Computed values

formula & space group & case & functional & remark & calculated energy band gap [eV] & experimental value \\
\hline
ordered Ba0.5Ca0.5Zr0.5Ti0.5O3 & #216 & - & DFT (PBEsol) & - & 2.40 & - \\
ordered Zn0.25Cd0.75Se0.5S0.5 & #6 & - & HSE06@PBE & - & 1.66 & - \\
boron nitride & #187 & - & r2SCAN+rVV10 & - & 4.86 & optical gap 6.04 eV (deep-UV cryogenic micro-photoluminescence of the exciton) \\
ordered PbSe0.5Te0.5 & #166 & (11-20) surface, 4.5 Å thick film & HSEsol & - & 1.87 & bulk PbSe0.5Te0.5 (alloy, Fm-3m): band gap 0.3 eV (300 K, optical gap) \\
ilmenite-type ZnTiO3 & R-3 & - & DFT (PBEsol) & - & 3.04 & band gap 3.1 eV \\
monoclinic indium monoselenide & - & 2D slab, number of layers: 3 & HSE06@PBE & - & 2.00 & InSe (R3m): optical gap 2.84 eV (nanostructure, 1 layer, 300 K, Photoluminescence) \\
2H-silver & - & (10-10) surface, 12.3 Å thick film & DFT (PBE) & - & 0.00 & bulk Ag (phase not stated): band gap 0 eV (a metal, no gap) \\
gold & - & thin film exposing the (111) face, about 12 Å thick, with nickel in place of the outermost gold & r2SCAN meta-GGA & - & 0.00 & - \\
ordered W0.5Mo0.5S2 & #8 & 2D slab, number of layers: 1 & HSE06 hybrid DFT & - & 2.38 & W0.5Mo0.5S2 (alloy, P63/mmc): optical gap 1.87 eV (1 layer, reflectance contrast at room temperature) \\
monoclinic InGaO3 & #12 & (100) surface, 12.7 Å thick film & HSE06@PBE & doubtful: differences from other cells or methods may come from unequal k-meshes, smearings or other settings & 3.39 & bulk InGaO3 (β-Ga2O3 type, C2/m): band gap 3.3 eV (approximate) \\
yttrium bismuth antimonide (Y2BiSb) & #123 & - & HSEsol & doubtful: the step to a band edge, which was taken from another method's bands, may not hold here & 0.00 & - \\
stishovite (SiO2) & P42/mnm & (001) surface, 5.4 Å film & DFT (PBEsol) & - & 4.28 & bulk SiO2 (P42/mnm): optical gap 8.75 eV (single crystal, 290 K, optical absorption threshold) \\
InAl2P2As & #44 & - & DFT (PBE) & - & 1.25 & - \\
In5P4Sb & R3m & (11-20) surface, 8.5 Å film & vdW-DF-cx & - & 1.16 & - \\
ZnSiCS & #160 & (11-20) surface, 4.9 Å thick film & PBEsol+D3(BJ) & - & 0.00 & - \\
Al2NP & #160 & (11-20) surface, 6.9 Å thick film & HSE06 hybrid DFT & - & 2.20 & - \\
GeBiSbTe4 & #12 & 2D slab, number of layers: 1 & HSE06 hybrid DFT & - & 1.23 & bulk GeBiSbTe4 (trigonal, R-3m): band gap 0.2 eV \\
ordered AlSe0.5S0.5 & #156 & - & PBE+D3(BJ) & - & 1.32 & - \\
molybdenum ruthenium nitride (MoRuN2) & #194 & - & r2SCAN+rVV10 & - & 0.00 & - \\
nickel thallium sulfide (Ni2TlS2) & - & thin film exposing the (101) face, about 7 Å thick, with selenium in place of the outermost sulfur & WC & - & 0.00 & - \\
TaSiC2 & #160 & (11-20) surface, 6.4 Å thick film & DFT (PBE) & - & 0.20 & - \\
ordered Mg0.625Zn0.375O & #139 & - & HSE06@PBE & - & 3.94 & - \\
aluminum arsenide & - & - & HSE06@PBE & - & 2.10 & band gap 2.16 eV \\
zinc-blende ZnS & F-43m & (110) surface, 5.7 Å film & RPBE & - & 2.76 & ZnS (sphalerite, F-43m): band gap 3.8 eV (p-type) \\
Na6ZnSn2 intermetallic & #12 & - & r2SCAN+D3(BJ) & doubtful: so small a gap may close between the k-points & 0.06 & - \\
ordered NaAgSe0.25S0.25Te0.5 & #107 & - & HSE06@PBE & - & 0.96 & - \\
NaBaSrO6Cl & #216 & - & GW (G0W0@PBE) & - & 3.29 & - \\
ordered In0.4Ga0.6P0.2As0.8 & #160 & - & HSE06+D3(BJ) & - & 0.80 & - \\
SrTe2O6 & #63 & - & PBEsol+D3 & - & 2.00 & - \\
ordered Hf0.5Zr0.25Ti0.25S2 & #10 & - & PBE+D3(BJ) & - & 0.36 & - \\
Hf2Zr4C3N3 & #12 & (100) surface, 9.8 Å thick film & DFT (PBE) & - & 0.00 & - \\
tantalum pentoxide & #59 & (010) surface, 19.5 Å thick film & HSE06@PBE & - & 2.91 & bulk Ta2O5 (phase not stated): band gap 3.9 eV \\